Calculated properties

gallium(II) sulfide (GaS) (space group R3̄m) by r²SCAN → volume 22.6 Å³ per atom; vs expt.: GaS (P63/mmc): volume 21.57 Å³/atom (diffraction)
chalcopyrite zinc germanium arsenide (space group I4̄2d) by HSE06 → volume 22.8 Å³ per atom; vs expt.: volume 22.40 Å³/atom (diffraction)
Pb2Be4O7 (space group P63mc) by PBEsol → volume 9.7 Å³ per atom
BeZn3Al4Sb4Te4 (space group Pm) by r2SCAN+rVV10 → volume 27.9 Å³ per atom
MoNOF₇ (space group P1̄) by r2SCAN+rVV10 → volume 12.5 Å³ per atom
ZnInPTe (space group R3m) by r2SCANh → volume 27.0 Å³ per atom
SnCoLa (space group P4/nmm) by r²SCAN → volume 24.9 Å³ per atom
BiIn₂PtBa₂As₂ (space group P3m1) by r2SCAN+rVV10 → volume 30.9 Å³ per atom
AlGe₂Si₂As (space group Pmn2₁) by r2SCAN+rVV10 → volume 21.7 Å³ per atom
beryllium (Be) (space group R3̄m) by vdW-DF3-opt2 → volume 7.8 Å³ per atom; vs expt.: Be (P63/mmc): volume 8.11 Å³/atom (diffraction)
aluminum antimonide (AlSb) (space group P6₃mc) by r2SCAN+rVV10 → volume 29.2 Å³ per atom; vs expt.: AlSb (F-43m): volume 28.86 Å³/atom (diffraction)
Y3InRh4O12 (space group Pmc21) by r²SCAN → volume 11.3 Å³ per atom
FeCo2Ni (space group Fm-3m) by r²SCAN → volume 11.1 Å³ per atom
Li₇CN₂ (space group P4/mmm) by r²SCAN → volume 16.8 Å³ per atom
Ru₇W (space group P6̄m2) by r²SCAN → volume 13.8 Å³ per atom
Ga3Mo4TeSe10 (space group P321), no spin by r2SCAN+rVV10 → volume 23.1 Å³ per atom